formula & symmetry & case & method & remark & result & measured \\
\hline
Zr₆Pd₇Ga₁₆ & Fm3̄m & (100) slab & r²SCAN & - & E_surf 1.37 J/m2 & - \\
BeSiAs₂ & Pna2₁ & - & r2SCAN+rVV10 & - & net magnetization 0.00 μ_B/atom & - \\
NaGa(SeO4)2 & C2/m & - & HSE & - & calculated bandgap 4.81 eV & - \\
La₃Si₂O & C2/c & (010) slab & r2SCAN+rVV10 & - & E_vac − E_F 2.65 eV & - \\
Na₃Sr₉Ag₂ & P3̄m1 & - & r²SCAN & - & shear modulus μ 7 GPa; Young's modulus 17 GPa & - \\
CaBi₂Nb₂O₉ (calcium bismuth niobate) & Cmc2₁ & - & r²SCAN & - & bulk modulus 76 GPa & - \\
Ti4AgGaC2 & P-6m2 & - & r²SCAN & - & ΔE_f -0.69 eV atom⁻¹ & - \\
TbTa₂Os₂ & I4/mmm & (101) slab & r²SCAN & - & E_vac − E_F 3.36 eV & - \\
BiTaO4 & P-1 & interstitial Zn & r2SCAN, against HSE06's band edges & - & donor energy level below the bottom of the conduction band 1.12 eV; ionisation energy of the defect's deepest level with respect to the closer band edge 1.12 eV & - \\
Rb₂SiS₃ & C2/m & - & HSE & - & calculated minimum direct band gap 4.00 eV; calculated band gap including spin-orbit coupling 3.93 eV; density 2.66 g/cm³; formation energy with respect to competing phases -39 meV per atom & - \\
V3SiN & Cmcm & - & GGA-PBEsol & - & density 5.84 g/cm³; formation energy with respect to competing phases 26 meV per atom; density of states at the Fermi level 0.60 per eV per atom & - \\
Nb4N5 & I4/m & - & r²SCAN & - & bulk modulus 290 GPa & - \\
W₂Ni₂₁B₆ & Fm3̄m & - & r²SCAN & - & calculated bandgap 0.00 eV & - \\
La₁₂Ni₆Ge & Im3̄ & - & r²SCAN & - & net magnetization 0.00 μ_B/atom & - \\
Sm5Ga2Te2 & Cmce & - & r²SCAN & - & bulk modulus 61 GPa & - \\
Re₂N & P6₃/mmc & - & r²SCAN & - & density 18.74 g/cm³; formation energy with respect to competing phases 41 meV per atom; crystal binding energy relative to isolated atoms 6.68 eV atom⁻¹; density of states at the Fermi level 0.33 per eV per atom & - \\
Bi₂OSe₂ & R3̄m & - & HSE06+D3 & - & atomic volume 22.8 Å^3/atom & - \\
Ti₂B₃ & Cmcm & - & r²SCAN & - & net magnetization 0.00 μ_B/atom & - \\
Sn4As3 & R-3m & (10-14) surface & r²SCAN & - & E_vac − E_F 4.28 eV & - \\
KTlCO3 & P-3m1 & (0001) surface & r2SCAN+rVV10 & - & semi-local DFT ionization potential (IP) 4.93 eV; electron affinity (semilocal DFT) 2.64 eV & - \\
Dy₂MgSi₂ & P4/mbm & (201) slab & r²SCAN & - & E_surf 1.35 J/m2 & - \\
Rb₁₈La₅TiSb₁₂O₃₆ & Cm & - & HSE & - & density 4.64 g/cm³; formation energy with respect to competing phases 34 meV per atom & - \\
Ti₂ZnN & Cmcm & compare: mixture & GGA-PBEsol & - & volume V from the PBE functional revised for solids (PBEsol) 12.33 Å^3/atom; PBEsol formation energy -1.179 eV atom⁻¹ & - \\
RbW₂O₆ & R3m & - & r²SCAN & - & atomic volume 15.2 Å^3/atom & - \\
Rb16K7CrRh8Cl48 & P1 & - & r²SCAN & the magnetic order is undecided & largest local moment 3.39 Bohr magnetons; magnetization 0.01 T; energy of the lowest non-ferromagnetic order relative to the ferromagnetic state -3 meV per magnetic atom & - \\
K2Hf2O5 & Pnna & (111) surface & r²SCAN & perhaps lowered by a distortion & E_surf 0.90 J/m2 & - \\
Pd₅PbSb & P4/mmm & (112) slab & RPBE & - & OH adsorption energy (RPBE) 0.55 eV; OOH adsorption energy (RPBE) 3.79 eV; RPBE adsorption energy difference (OH minus OOH) -3.245 eV & - \\
LiAl₅ & P6/mmm & (101̄2) slab & r2SCAN+rVV10 & - & E_vac − E_F 4.23 eV & - \\
La-123 (La-123) & - & - & r²SCAN & - & atomic volume 13.8 Å^3/atom & - \\
Nb₅GaSn₂ & I4/mcm & - & r2SCAN+rVV10 & - & atomic volume 18.2 Å^3/atom & volume = 18.13 Å³/atom (diffraction) \\
Ag4Hg3Sn2Se9 & P1 & - & HSE & - & calculated bandgap 1.00 eV & - \\
Cs₃Pd₂Hg₇ & I4/mmm & - & r²SCAN & - & shear modulus μ 8 GPa; Young's modulus 20 GPa & - \\